Computed values

## NbWB2 [Amm2]
r2SCAN results
lattice constant a: 3.124 Å
unit-cell parameter b: 3.233 Å
unit-cell parameter c: 8.581 Å
calculated density: 11.43 g/cm³
mean nearest-neighbour distance: 2.117 Å

## hexagonal Be2Hf [P6/mmm], +2.25% axial strain in the [11-20] direction
r2SCAN results
lattice constant a: 3.800 Å
unit-cell parameter c: 3.139 Å
calculated density: 8.224 g/cm³
mean nearest-neighbour distance: 2.349 Å
shortest Be–X distance (X in the first shell): 2.179 Å
longest Be bond length in the first coordination shell: 2.219 Å
measured: unstrained Be2Hf (AlB2 type, P6/mmm): a = 3.783, c = 3.163 Å (X-ray diffraction); unstrained Be2Hf (P6/mmm): density = 8.322 g/cm³ (X-ray density)

## orthorhombic CoPdNi5 [Imm2]
PBEsol results
lattice constant a: 2.521 Å
unit-cell parameter b: 3.483 Å
unit-cell parameter c: 17.63 Å
calculated density: 9.838 g/cm³
mean nearest-neighbour distance: 2.427 Å

## monoclinic SrCaPd2Al4Si2 [C2], -2.4% equibiaxial strain in (100)
r2SCAN results
lattice constant a: 6.057 Å
unit-cell parameter b: 10.73 Å
unit-cell parameter c: 5.735 Å
calculated density: 4.500 g/cm³
mean nearest-neighbour distance: 2.611 Å
shortest Ca–X distance (X in the first shell): 3.098 Å

## monoclinic La2Si2O7 [C2/m], under 10 GPa
r2SCAN results
lattice constant a: 7.210 Å
unit-cell parameter b: 8.743 Å
unit-cell parameter c: 4.683 Å
calculated density: 5.069 g/cm³
mean nearest-neighbour distance: 1.746 Å
average of the 6 shortest interatomic distances from the La site: 2.369 Å
measured: La2Si2O7 (monoclinic, P21/c) at ambient pressure: density = 4.85 g/cm³

## tetragonal WO3 [P4/ncc]
PBEsol results
remark: doubtful: the cell's symmetry or starting geometry may have kept it from a lower structure
lattice constant a: 5.337 Å
unit-cell parameter c: 7.828 Å
calculated density: 6.907 g/cm³
mean nearest-neighbour distance: 1.837 Å
measured: a = 5.288, c = 7.863 Å (diffraction); WO3 (P21/c): density = 7.16 g/cm³

## hexagonal Ti4GaC2O [P-6m2]
r2SCAN results
lattice constant a: 3.027 Å
unit-cell parameter c: 11.85 Å
calculated density: 5.322 g/cm³
mean nearest-neighbour distance: 2.203 Å

## monoclinic C20H18 [C2]
r2SCAN+D3(BJ) results
lattice constant a: 11.90 Å
unit-cell parameter b: 4.469 Å
unit-cell parameter c: 13.32 Å
calculated density: 1.295 g/cm³
mean nearest-neighbour distance: 1.117 Å
∠(a, c) of the conventional cell: 110.7 degrees
measured: a = 12.057, b = 4.742, c = 13.08 Å (single crystal, 130 K, single-crystal X-ray diffraction, on the paper's own axes)

## rhombohedral SrY4Se5 [R-3m]
r2SCAN results
lattice constant a: 4.141 Å
unit-cell parameter c: 50.57 Å
calculated density: 5.559 g/cm³
mean nearest-neighbour distance: 2.901 Å

## trigonal CaB2F8 [P-3m1], +1.6% equibiaxial strain in (0001)
rev-vdW-DF2 results
lattice constant a: 5.729 Å
calculated density: 2.588 g/cm³
mean nearest-neighbour distance: 1.488 Å
shortest B–X distance (X in the first shell): 1.375 Å
longest B bond length in the first coordination shell: 1.432 Å

## 6H-ZnS [P63mc]
HSE06 results
lattice constant a: 3.833 Å
unit-cell parameter c: 18.80 Å
calculated density: 4.061 g/cm³
mean nearest-neighbour distance: 2.347 Å
shortest S–X distance (X in the first shell): 2.347 Å
longest S bond length in the first coordination shell: 2.352 Å
measured: a = 3.82, c = 18.72 Å (6H), density = 4.099 g/cm³ (6H)

## tetragonal Cu2NiSn [P4/mmm], -1.5% axial strain in the [110] direction
r2SCAN results
lattice constant a: 3.676 Å
unit-cell parameter c: 3.956 Å
calculated density: 9.457 g/cm³
mean nearest-neighbour distance: 2.578 Å
shortest Ni–X distance (X in the first shell): 2.578 Å
longest Ni bond length in the first coordination shell: 2.700 Å

## orthorhombic Ta2Se5 [Pmmn], -2% equibiaxial strain in (001)
HSE06+D3 results
lattice constant a: 4.634 Å
unit-cell parameter b: 14.83 Å
unit-cell parameter c: 6.608 Å
calculated density: 5.532 g/cm³
mean nearest-neighbour distance: 2.369 Å
shortest Ta–X distance (X in the first shell): 2.247 Å

## cubic CuGaF4 [P-43m], under 4 GPa
r2SCAN results
remark: doubtful
lattice constant a: 4.351 Å
mean nearest-neighbour distance: 1.817 Å
average of the 4 shortest interatomic distances from the Ga site: 1.783 Å

## orthorhombic YTiAu6 [Pmm2]
r2SCAN results
lattice constant a: 4.817 Å
unit-cell parameter b: 6.151 Å
unit-cell parameter c: 4.952 Å
calculated density: 14.92 g/cm³
mean nearest-neighbour distance: 2.835 Å

## orthorhombic Co7Ag [Fmm2]
PBEsol results
lattice constant a: 5.014 Å
unit-cell parameter b: 8.120 Å
unit-cell parameter c: 8.744 Å
calculated density: 9.709 g/cm³
mean nearest-neighbour distance: 2.445 Å